- orthorhombic Ge2BiGa3Se8 (space group C222): PBE formation energy -0.23 eV per atom
- tetragonal LuInAl2As4 (space group P4/mmm): r²SCAN volume 20.9 Å³ per atom
- rock-salt CdTe, +1% biaxial strain in the (001) plane: SevenNet-l3i5 (machine-learned potential) energy relative to the unstrained cell 1.359 meV/atom, mean in-plane stress, positive in tension 0.738 GPa
- trigonal ordered CdS0.25Se0.25Te0.5 (space group P3m1), +1.5% biaxial strain in the (0001) plane, other dimensions held: WC energy relative to the unstrained cell 2.410 meV/atom, mean in-plane stress, positive in tension 1.494 GPa
- rhombohedral HfNbCN (space group R3m): r²SCAN lattice constant a 3.188 Å, lattice constant c 15.70 Å, density 10.72 g/cm³, mean distance to the nearest neighbour 2.242 Å
- ω-Hf: PBEsol (remark: without LO-TO splitting) highest zone-center phonon 118 cm⁻¹
- cubic RbKPtI6 (space group F-43m), +0.75% uniaxial strain along [111]: PBEsol theoretical smallest direct gap 0.244 eV
- cubic ZrNbF6 (space group Fm-3m), +1% biaxial strain in the (111) plane: PW91 theoretical band gap 0.00 eV
- rhombohedral ordered AlAs0.75Sb0.25 (space group R3m): LDA (remark: without LO-TO splitting) highest zone-center phonon 383 cm⁻¹
- tetragonal Rb6BiAs (space group P4/mmm): PBE theoretical band gap 0.00 eV
- W2SeTe3 (space group P-6m2): rev-vdW-DF2 volume 24.4 Å³ per atom
- tetragonal In3P2As (space group I-4m2): PET-OMat-S (machine-learned potential) energy relative to the C222 order 0.198 meV/atom
- trigonal ordered ZnSe0.5S0.5 (space group P3m1), -2% uniaxial strain along [11-20]: r2SCAN+D3(BJ)-ATM energy relative to the unstrained cell 2.384 meV/atom, uniaxial stress, positive in tension -1.841 GPa
- trigonal ordered CoPdSi0.5Ge0.5 (space group P3m1), -1.5% uniaxial strain along [0001]: PBEsol density of states within about 0.2 eV of the Fermi level 0.669 states/eV per atom, energy relative to the unstrained cell 0.939 meV/atom, uniaxial stress, positive in tension -1.437 GPa
- trigonal ordered Mg0.25Cd0.75Te (space group P3m1): PBE0@PBE theoretical band gap 2.28 eV
- half-Heusler TiCoSb (space group F-43m), at 4 GPa: LDA+U+SOC hole mass (harmonic mean over directions) 0.815 m_e; vs experimental value: TiCoSb (half-Heusler C1b, F-43m) at ambient pressure: hole mass = 1.9 m_e (single crystal, heavy holes, ARPES)
- rock-salt RbCl (space group Fm-3m): PBE volume 37.8 Å³ per atom; vs experimental value: volume = 35.60 Å³/atom (diffraction)
- orthorhombic ordered PbZr0.5Ti0.5O3 (space group Pmm2), -1.5% uniaxial strain along [010]: SevenNet-0 (machine-learned potential) volume 14.5 Å³ per atom
- SnGeSi2O8 (space group P1), -1.5% biaxial strain in the (001) plane: r²SCAN energy relative to the unstrained cell 1.684 meV/atom, mean in-plane stress, positive in tension -0.816 GPa
- orthorhombic SrPbZr2O6 (space group Pmm2), on the lattice of SrPbTi2O6: PBE mean distance to the nearest neighbour 2.079 Å, mean distance from the Zr site to its 5 nearest neighbours 2.002 Å
- Al3TeSeS, sheet: r²SCAN ionization energy 5.88 eV
- L21 AuCuZn2, +1% uniaxial strain along [111]: r2SCAN+D3(BJ) density of states within about 0.2 eV of the Fermi level 0.234 states/eV per atom, mean Fermi velocity 14.16 10⁵ m/s
- tetragonal YRh2Si2 (space group I4/mmm), at 2 GPa: r²SCAN density of states within about 0.2 eV of the Fermi level 0.402 states/eV per atom
- HfMoN2 (space group P-6m2), +0.5% biaxial strain in the (11-20) plane: CHGNet 0.3.0 (machine-learned potential) energy relative to the unstrained cell 0.300 meV/atom, mean in-plane stress, positive in tension 1.021 GPa